DFT results

Cd2SeTe (space group R3m)
functional: GGA-PBEsol
elastic stiffness c33: 73.89 GPa
elastic stiffness c44: 12.47 GPa
Poisson's ratio from the Hill-averaged bulk and shear moduli: 0.357
aggregate compressional wave velocity VP: 3.374 km/s
polycrystalline shear wave velocity: 1.591 km/s
Debye temperature from elastic wave velocities: 169.4 K

Sr3ZrSn2O9 (space group Cmmm), +1% biaxial strain in the (010) plane
functional: rigid-ion Morse (force field)
strain-induced change in total energy: 2.660 meV per atom
mean in-plane stress σ∥ (positive = tensile): 3.045 GPa

rhombohedral Ti2CN (space group R-3m), [0001] axis strained uniaxially by -0.8%
functional: GGA-PBEsol
mean strain normal to the load axis: 0.190 %

tetragonal FePtNi6 (space group P4/mmm)
functional: PET-OMat-S (machine-learned potential)
remark: without LO-TO splitting
maximum zone-center phonon frequency (no LO-TO splitting): 273 cm-1

rhombohedral Pt2Cu3 (space group R-3m), (11-20)-plane biaxial strain: +2%
functional: MEAM (force field)
strain-induced change in total energy: 8.311 meV per atom
mean in-plane stress σ∥ (positive = tensile): 4.871 GPa

rhombohedral CaV4O8 (space group R-3m)
functional: r²SCAN
magnetization M: 0.5 μ_B/atom

Mg2Zn3O5 (space group R3m), at 2 GPa
functional: mBJ
theoretical minimum direct energy gap: 3.116 eV
measured: Zn0.6Mg0.4O (alloy, wurtzite, P63mc): optical gap = 4.35 eV (film, 298 K, direct-gap plot, excitonic edge, barrier layer, optical transmittance)

trigonal InAl5N6 (space group P3m1), at 5 GPa
functional: SCAN
atomic volume: 11 A^3/atom

Pb2HfNbO6 (space group P4/mmm), -1.2% biaxial strain in the (110) plane
functional: PET-OMAD-S (machine-learned potential)
atomic volume: 13 A^3/atom

TiVO4 (space group I-4m2)
functional: GGA-PBE
magnetization M: 0.2 μ_B/atom

rock-salt LiCl (space group Fm-3m)
functional: GGA-PBEsol
Poisson's ratio from the Hill-averaged bulk and shear moduli: 0.224
aggregate compressional wave velocity VP: 5.556 km/s
polycrystalline shear wave velocity: 3.313 km/s
Debye temperature from elastic wave velocities: 431.5 K
measured: Poisson's ratio = 0.245 (298 K), longitudinal speed of sound = 5.17 km/s (rock salt, 300 K, Hill average of measured single-crystal constants, ultrasonic pulse), transverse speed of sound = 3.058 km/s (298 K), Debye temperature = 422 K (calorimetric, low-temperature limit)

tetragonal La2CoZrO6 (space group P4/mmm)
functional: GGA-PBEsol
near-Fermi-level density of states (DOS, window half-width ≈ 0.2 eV): 0.186 states/eV per atom
electron spin polarization in an energy window around EF: -21.48 %
largest on-site spin moment: 0.400 μ_B

orthorhombic Ba3Hf2SnO9 (space group Cmmm), at 10 GPa
functional: GGA-PBE
atomic volume: 14 A^3/atom

hexagonal CoCu (space group P63/mmc), (0001)-plane biaxial strain: +1.5%
functional: AM05
theoretical band gap: 0.0 eV

rhombohedral CrMoC2 (space group R-3m)
functional: r2SCAN+rVV10
magnetization M: 0.5 μ_B/atom

wurtzite BeS (space group P63mc)
functional: GGA-PBEsol
remark: without LO-TO splitting
maximum zone-center phonon frequency (no LO-TO splitting): 610 cm-1

Li8PbO6 (space group R-3), -1.6% uniaxial strain along [0001]
functional: GGA-PBEsol
atomic volume: 9 A^3/atom
measured: unstrained Li8PbO6 (R-3): volume = 9.24 Å³/atom (diffraction)

Ge2Si3C3Sn2 (space group R3m)
functional: SevenNet-0 (machine-learned potential)
elastic stiffness c44: 2.13 GPa

CuSnO2 (space group P4mm)
functional: rev-vdW-DF2
average electron speed at the Fermi level: 3.665 10⁵ m/s

orthorhombic ZrAs2 (space group Pnma), (100)-plane biaxial strain: +4.5%
functional: GGA-PBE
atomic volume: 21 A^3/atom
measured: unstrained ZrAs2 (Pnma): volume = 18.87 Å³/atom (diffraction)

monoclinic YScInN3 (space group C2/m), [010]–[001] shear strain: +0.75%
functional: GGA-PBEsol
strain-induced change in total energy: 0.282 meV per atom
tangential stress: 0.950 GPa

hexagonal CoPd (space group P-6m2), [11-20] axis strained uniaxially by +2.4%
functional: r²SCAN
near-Fermi-level density of states (DOS, window half-width ≈ 0.2 eV): 0.872 states/eV per atom
average electron speed at the Fermi level: 3.737 10⁵ m/s
electron spin polarization in an energy window around EF: -71.53 %
largest on-site spin moment: 2.141 μ_B
measured: unstrained CoPd (phase not stated): ordered moment = 2 μB (for Co, neutron diffraction)

orthorhombic HfNbGa4 (space group Pmmm)
functional: PET-OMat-S (machine-learned potential)
ΔHf: -0.2 eV/atom

rhombohedral MgZnSn2O6 (space group R3)
functional: HSE03
theoretical minimum direct energy gap: 3.424 eV